DFT results

According to r2SCAN+U, hexagonal Cs3NiCl5 in P6_3/mcm, #193 (remark: the magnetic order is undecided) has a largest atomic magnetic moment of 1.71 Bohr magnetons, a magnetic polarization J of 0.08 T and a magnetic energy difference ΔE = E_other − EFM (lowest-energy other order) of 0.0 meV per magnetic atom.
According to r2SCAN+U, monoclinic Ca2MnO3 in C2/c, #15 has a largest atomic magnetic moment of 4.29 Bohr magnetons, a magnetic polarization J of 0.00 T and a magnetic energy difference ΔE = E_other − EFM (lowest-energy other order) of -13 meV per magnetic atom.
At the r2SCAN meta-GGA level, Cs2PdIrO4 in Amm2 shows a largest atomic magnetic moment of 1.16 Bohr magnetons, a magnetic polarization J of 0.00 T and a magnetic energy difference ΔE = E_other − EFM (lowest-energy other order) of -22 meV per magnetic atom.
According to r2SCAN meta-GGA, Mn5SiB2 in I4/mcm has a largest atomic magnetic moment of 2.39 Bohr magnetons, a magnetic polarization J of 1.39 T, an absolute value of the spin polarization at EF of 45 % and a magnetic energy difference ΔE = E_other − EFM (lowest-energy other order) of 56 meV per magnetic atom. Experiment gives Mn5SiB2 (I4/mcm) a saturation moment per atom of 0.7662 μB (polycrystal, 5 K, SQUID magnetometry).
According to r2SCAN+rVV10, orthorhombic CdMnTe2 in Pmc2_1, #26 has a largest atomic magnetic moment of 4.34 Bohr magnetons, a magnetic polarization J of 0.00 T and a magnetic energy difference ΔE = E_other − EFM (lowest-energy other order) of -63 meV per magnetic atom.
At the r2SCAN+U level, cubic CoGeF8 in P-43m, #215 (remark: the magnetic order is undecided) shows a largest atomic magnetic moment of 3.18 Bohr magnetons, a magnetic polarization J of 0.37 T and a magnetic energy difference ΔE = E_other − EFM (lowest-energy other order) of 0.0 meV per magnetic atom.
At the r2SCAN+rVV10 level, monoclinic Cu(OH)F in Cc, #9 shows a largest atomic magnetic moment of 0.71 Bohr magnetons, a magnetic polarization J of 0.00 T and a magnetic energy difference ΔE = E_other − EFM (lowest-energy other order) of -5.9 meV per magnetic atom.
According to r2SCAN+U, monoclinic Na2AlCrO4 in P2/m, #10 has a largest atomic magnetic moment of 2.44 Bohr magnetons, a magnetic polarization J of 0.00 T and a magnetic energy difference ΔE = E_other − EFM (lowest-energy other order) of -20 meV per magnetic atom.